Computed values

At the r2SCAN+rVV10 level, Ti3SnSe3Te5 (#156) shows a volume of 27 Å³/atom.
At the optB88-vdW level, PbCu2SiTe4 (#23) shows a calculated smallest direct gap of 0.228 eV.
At the r2SCAN+rVV10 level, Sn2GeS6 (#148) (at 3 gigapascals) shows a calculated band gap of 1.2 eV.
At the PBEsol level, cubic cesium silver bismuth bromide (biaxially strained by +1.2% in the (001) plane) shows a calculated smallest direct gap of 2.208 eV. Experimentally, Cs2AgBiBr6 (Fm-3m) has a smallest direct gap of 2.5 eV (film, optical absorption).
According to PBEsol, CaAgTeF (#129) (+1% [001] uniaxial strain) has an electron effective mass of 0.21 m_e.
According to r2SCAN, Sn2SiSe3S (#8) (Cm ordered phase, 39% dissimilar pairs) has an energy relative to the Cm order with 56% unlike pairs of 6.162 meV/atom.
According to r2SCAN, Bi2SeO6 (Ccce) has an onset of strong absorption (10 per μm) of 3.982 eV, a reflectance at 589 nm of 16.78 %, a refractive index at 589 nm of 2.388, an extinction coefficient at 589 nm of 0.000, a refractive index at 193 nm of 2.387 and an extinction coefficient at 193 nm of 1.379.
According to HSE06+D3(BJ), Zn2Sc2S2Se3 (#164) (at the lattice parameters of Zn2Al2S2Se3) has a calculated smallest direct gap of 1.423 eV.
At the MACE-MPA-0 (machine-learned potential) level, Au7AgCuSn3 (#44) shows a volume of 19 Å³/atom.
According to LDA, tetragonal mercury(II) oxide has a volume of 14 Å³/atom. Experimentally, HgO (Imm2) has a volume of 16.13 Å³/atom (diffraction).
According to HSE06, zinc sulphide (#186) ([1-100] axis strained by +2.25%, remaining dimensions unchanged) has a calculated band gap of 3.2 eV. Measurements on unstrained ZnS (phase not stated) find a band gap of 3.6 eV (bulk).
According to PBEsol+D3(BJ), AgCu2BiSe4 (I-42m) has a calculated band gap of 0.0 eV.
At the MS-B86bl level, V2CrCu (P4/mmm) shows a volume of 12 Å³/atom.
According to TPSS, Nb2MoCo (#123) has a density of states within about 0.2 eV of the Fermi level of 0.664 states/eV per atom, a mean Fermi velocity of 3.503 10⁵ m/s, a spin polarisation near the Fermi level of 42.29 % and a largest spin moment on one atom of 1.269 μB.
At the SevenNet-l3i5 (machine-learned potential) level, UAsSe (#139) shows a volume of 22 Å³/atom. Experimentally, UAsSe (P4/nmm) has a volume of 22.11 Å³/atom (diffraction).
At the v2-sregTM level, WNi3 (P63/mmc) (+1.2% biaxial strain in the (11-20) plane) shows a density of states within about 0.2 eV of the Fermi level of 0.936 states/eV per atom.
According to SevenNet-0 (machine-learned potential), Hf5C4N (#166) has a shear modulus (Hill average) of 138.4 GPa, a Young's modulus (Hill average) of 351.2 GPa, an elastic constant C11 of 429.2 GPa, an elastic constant C12 of 154.7 GPa, an elastic constant C13 of 174.0 GPa and an elastic constant C33 of 411.0 GPa.
According to sX-LDA, AgCuBi2O2Se2 (#115) has a calculated band gap of 1.2 eV.
At the r2SCAN level, Mg6GeO8 (#225) (biaxially strained by -1.6% in the (001) plane) shows a volume of 10 Å³/atom.
At the GLLB-SC level, orthorhombic lead(II) chloride (strained +2.25% in shear between [010] and [100]) shows a calculated band gap of 6.3 eV. Experimentally, PbCl2 (Pnma) has a band gap of 4.86 eV (probably a direct gap, at an unstated temperature, from optical spectra, on microcrystals embedded in NaCl).
According to HSE06, CaCo2As2 (#139) has a magnetic moment of 0.4 μB/atom.
According to r2SCAN, AuPbSeF (#129) (at the lattice parameters of AgPbSeF) has a hole mass (harmonic mean over directions) of 0.451 m_e, a shear modulus (Hill average) of 20.27 GPa, a Young's modulus (Hill average) of 55.15 GPa, an elastic constant C11 of 103.7 GPa and an elastic constant C12 of 51.00 GPa.
According to rev-vdW-DF2, Mo3WTe8 (#44) (-1.6% [100] uniaxial strain) has a calculated smallest direct gap of 0.884 eV.
At the PBEsol level, Cs3Rb2CuBiSb (#160) (at 4 gigapascals) shows a hole mass (harmonic mean over directions) of 0.826 m_e.
At the PBEsol level, HgMg4Se2Te3 (#160) (+0.8% [11-20] uniaxial strain) shows a calculated smallest direct gap of 0.731 eV.
At the PBEsol+SOC level, UFe4Si4 (#87) (remark: not the ground state; doubtful) shows a density of states within about 0.2 eV of the Fermi level of 1.277 states/eV per atom, a largest spin moment on one atom of 0.920 μB and a largest orbital moment on one atom, in size of 0.672 μB.
According to r2SCAN, HfZr2VN4 (#8) (+1.5% [100] uniaxial strain) has a volume of 11 Å³/atom.
According to HSE06, Y2RuZnC (#123) (biaxially strained by -2% in the (100) plane) has a density of states within about 0.2 eV of the Fermi level of 0.232 states/eV per atom, an energy relative to the unstrained cell of 17.89 meV/atom and a mean in-plane stress, positive in tension of -7.960 GPa.
According to r2SCAN, SrMgSCl2 (#10) has a calculated band gap of 3.7 eV.
According to PBEsol, ZrS (P63/mmc) has a density of 5.978 g/cm³, a mean distance to the nearest neighbour of 2.614 Å, a lattice constant a of 3.356 Å, a lattice constant c of 7.021 Å and a shortest distance from Zr to another atom of 2.614 Å.
According to SevenNet-l3i5 (machine-learned potential), In5GaP3Sb3 (Pmm2) has a bulk modulus of 44 GPa.
At the HSE06 level, Ta3Nb (Cmcm) (remark: doubtful: it includes the strain energy of another functional's geometry) shows a formation energy of 0.0 eV/atom.